Simulation summary

## TiNbC2 (R-3m, rhombohedral), (10-10) surface plane, film thickness 4.5 Å
GGA-PBEsol results
surface energy σ: 4.29 J m⁻²

## Hf3ZrTe3S2Se3 (Cm)
MACE-MPA-0 (machine-learned potential) results
remark: doubtful: it includes the strain energy of another functional's geometry
heat of formation: -1.20 eV per atom

## ordered InTe0.125S0.125Se0.75 (P3m1, trigonal), neutral S antisite on the Se site (site 4 of 6), 48-site supercell
r2SCAN+D3(BJ) results
mean outward relaxation of the nearest neighbours around the defect: -0.058 Å
largest atomic shift in the host crystal: 0.060 Å

## CSi2N4 (P21/m, monoclinic), (010) surface plane, film thickness 5.5 Å
GGA-PBE results
remark: doubtful: it includes the strain energy of another functional's geometry
surface energy σ: 0.77 J m⁻²

## Cs2TaCl6 (Fm-3m, cubic)
r²SCAN results
DOS within ~0.2 eV of EF: 1.016 states/eV per atom

## CaF2-type nickel disilicide, (111) surface plane, film thickness 9.4 Å
r²SCAN results
remark: doubtful: it includes the strain energy of another functional's geometry
surface energy σ: 1.14 J m⁻²

## Zr5CN4 (I4/mmm, tetragonal), (110) surface plane, film thickness 6.9 Å
DFT-LDA results
electron work function: 3.03 eV

## FeNi2 (P2/m, monoclinic), (001) surface plane, film thickness 18.1 Å
PET-OMat-S (machine-learned potential) results
surface energy σ: 2.20 J m⁻²

## 1T-LiTiS2 (P-3m1), As substituting for S, 5.56% As
GGA-PBEsol results
DOS within ~0.4 eV of EF: 0.433 states/eV per atom

## ordered Sn0.5Si0.3Ge0.2 (R3m, rhombohedral)
GFN1-xTB (tight binding) results
atomic volume: 28.0 Å³ per atom

## ScTaC2 (R-3m, rhombohedral)
RPBE results
calculated band gap: 0.00 eV

## WSSe (R3m), sheet, 4 layers
PBE+D3(BJ) results
remark: doubtful: the gap is so narrow that the bands may be crossed or inverted
calculated direct gap Eg,dir: 0.242 eV
experiment: WSSe (alloy, P63/mmc): optical gap = 1.77 eV (1 layer, micro-photoluminescence peak)

## vacancy-ordered double perovskite potassium hexabromoosmate(IV)
GGA-PBEsol results
DOS within ~0.4 eV of EF: 0.454 states/eV per atom
spin polarization around the Fermi energy: -63.42 %
maximum spin magnetic moment on a single atom: 1.396 Bohr magnetons

## rock salt hafnium monocarbide (Fm-3m, cubic)
r²SCAN results
DOS within ~0.4 eV of EF: 0.126 states/eV per atom

## ordered AlAs0.5P0.5 (P3m1, trigonal), (11-20) surface plane, film thickness 7.9 Å
LAK results
valence band maximum below the vacuum level: 6.00 eV

## ordered Hf0.5Ti0.5O2 (P-421m, tetragonal), (100) surface plane, film thickness 7.1 Å
GGA-PBEsol results
surface energy σ: 1.13 J m⁻²

## TaTiB4 (P6/mmm, hexagonal), neutral Ti vacancy defect, 24-site supercell
r²SCAN results
DOS within ~0.4 eV of EF: 0.150 states/eV per atom

## InSbTe3 (P-1, triclinic), neutral Sb antisite on the Te site (next to 3 In, 2 Sb and 1 Te), 30-site supercell
PBE+D3(BJ) results
DOS within ~0.4 eV of EF: 0.354 states/eV per atom

## Nb2W3Mo2 (C2/m), (001) surface, 14.0 Å film
GGA-PBE results
electron work function: 4.02 eV

## gallium(III) phosphide (GaP), (110) surface plane, film thickness 7.8 Å
WC results
remark: doubtful: it includes the strain energy of another functional's geometry
surface energy σ: 0.89 J m⁻²
experiment: surface energy = 1.9 J/m² (zinc-blende, (110) face)

## bcc tantalum metal, (111) surface plane, film thickness 8.5 Å
GGA-PBE results
remark: doubtful: it includes the strain energy of another functional's geometry
surface energy σ: 2.72 J m⁻²
experiment: Ta (Im-3m): mean surface energy = 2.5 J/m² (solid-vapor, at the melting point)

## Ga3AlP4 (P3m1), neutral Al-on-Ga antisite (site 3 of 3), 32-atom cell, from the pure elements
PBE+D3(BJ) results
remark: doubtful: it includes the strain energy of another functional's geometry
energy of formation: -0.35 eV

## TaTiB2 (R-3m), (10-10) surface, 4.7 Å film
AM05 results
electron work function: 3.43 eV

## ordered AlSeCl0.5Br0.5 (Pmm2, orthorhombic), Sb dopant on a Se site (site 1 of 2), doped with 12.5% antimony, biaxially strained by -1.2% in the ordered crystal's own (001) plane
B3LYP results
calculated widest gap in the density of states around EF: 0.671 eV
calculated electronic gap between occupied and empty levels: 0.000 eV

## Mo2Fe, (001)-oriented film, slab thickness ca. 13 Å, Miller indices {110} referred to the underlying cubic lattice
GGA-PBE results
net magnetization: 0.74 μB/atom

## TiTaO4 (P21/c, monoclinic)
GGA-PBEsol results
net magnetization: 0.15 μB/atom

## Ba2ZrSnO6 (P4/mmm), Cl substituting for O (next to 1 Sn and 1 Zr), 1 in 24
r²SCAN results
remark: doubtful: it includes the strain energy of another functional's geometry
ΔE_sub: 4.73 eV

## PtCu4 (R-3m, rhombohedral), (10-11) surface plane, film thickness 4.5 Å
DFT-LDA results
electron work function: 5.11 eV

## germanium oxide (GeO2) (I41/amd, tetragonal), (001) surface plane, film thickness 11.4 Å
PET-OMat-S (machine-learned potential) results
surface energy σ: 1.68 J m⁻²

## fcc Ir (Fm-3m), (001) surface, 21.1 Å film
GGA-PBEsol results
electron work function: 5.67 eV
experiment: work function = 5.67 eV (fcc, single crystal, (001) face)

## Al2AsSb (R3m), (11-20) surface, 6.3 Å film
HSE06@PBE results
valence band maximum below the vacuum level: 5.39 eV

## TiNbCo4 (F-43m, cubic), Ni dopant on a Co site, 1 of 16 replaced
GGA-PBE results
unit-cell edge length a: 6.693 Å
mean dopant–neighbour distance over the 6 closest atoms: 2.375 Å
volumetric strain based on volume per atom: 0.130 %